Q: What does r2SCAN meta-GGA give for PbCo4Mn3 in No. 123?
A: The mean density of states in a window of roughly ±0.2 eV centred on EF is 0.977 states/eV per atom and the maximum spin magnetic moment on a single atom is 3.429 μ_B.

Q: What does LDA (VWN) give for AlCuTi4 in No. 123 (biaxial ε∥ = +1.5%, (110) plane)?
A: The mean density of states in a window of roughly ±0.2 eV centred on EF is 0.959 states/eV per atom.

Q: What does mBEEF give for SnCo2Ti in No. 123 (biaxial ε∥ = +0.5%, (001) plane)?
A: The mean density of states in a window of roughly ±0.2 eV centred on EF is 0.230 states/eV per atom, the mean Fermi speed is 5.143 10⁵ m/s, the spin polarization P close to the Fermi level is 53.55 % and the maximum spin magnetic moment on a single atom is 1.304 μ_B.
Experiment gives unstrained SnCo2Ti (Fm-3m) an ordered moment of 1.03 μB (for Co, Moment per Co).

Q: What does PBEsol+SOC give for MnLaP2 in No. 166?
A: The mean density of states in a window of roughly ±0.2 eV centred on EF is 0.730 states/eV per atom, the maximum spin magnetic moment on a single atom is 2.954 μ_B and the max. abs. orbital moment on a single atom is 0.010 μ_B.

Q: What does DFT (PBEsol) give for NiFeHfSi2 in No. 66?
A: The mean density of states in a window of roughly ±0.2 eV centred on EF is 0.548 states/eV per atom.

Task: estimate the r2SCAN meta-GGA result for Al4Pd5Y in No. 123 ([100] axis strained uniaxially by +1.5%) (remark: doubtful).
Answer: mean density of states in a window of roughly ±0.2 eV centred on EF 0.371 states/eV per atom

Task: estimate the HSEsol result for AlV2N in No. 194.
Answer: mean density of states in a window of roughly ±0.2 eV centred on EF 0.417 states/eV per atom

Q: What does HSE06 hybrid DFT give for CoRuMoSi3 in No. 25?
A: The mean density of states in a window of roughly ±0.2 eV centred on EF is 0.301 states/eV per atom.

Task: estimate the DFT (PBEsol) result for AgNb5 in No. 65 ([001] axis strained uniaxially by +1.6%).
Answer: mean density of states in a window of roughly ±0.2 eV centred on EF 0.936 states/eV per atom, E_strain 2.055 meV per atom and tension-positive uniaxial stress 2.260 GPa

Q: What does DFT (PBEsol) give for ZnRh4Zr2Sc in No. 166?
A: The mean density of states in a window of roughly ±0.2 eV centred on EF is 0.633 states/eV per atom.

Q: What does r2SCAN meta-GGA give for BaAu4Bi4 in I4/m (remark: doubtful)?
A: The mean density of states in a window of roughly ±0.2 eV centred on EF is 0.378 states/eV per atom.

Q: What does LDA (VWN) give for NiRu4Si5 in No. 12?
A: The mean density of states in a window of roughly ±0.2 eV centred on EF is 0.532 states/eV per atom.

Task: estimate the r2SCAN meta-GGA result for Rh5Co3 in No. 123.
Answer: mean density of states in a window of roughly ±0.2 eV centred on EF 1.057 states/eV per atom, spin polarization P close to the Fermi level -28.79 % and maximum spin magnetic moment on a single atom 2.233 μ_B

Task: estimate the r2SCAN+D4 result for Ga3S4 in No. 12.
Answer: mean density of states in a window of roughly ±0.2 eV centred on EF 0.162 states/eV per atom

Task: estimate the r2SCAN meta-GGA result for TaCsBr3 in No. 194 (remark: doubtful: the k-mesh, or the interpolation on it, may be too coarse).
Answer: mean density of states in a window of roughly ±0.2 eV centred on EF 0.295 states/eV per atom

Q: What does DFT (PBEsol) give for NiPtCoSi3 in No. 25?
A: The mean density of states in a window of roughly ±0.2 eV centred on EF is 0.548 states/eV per atom.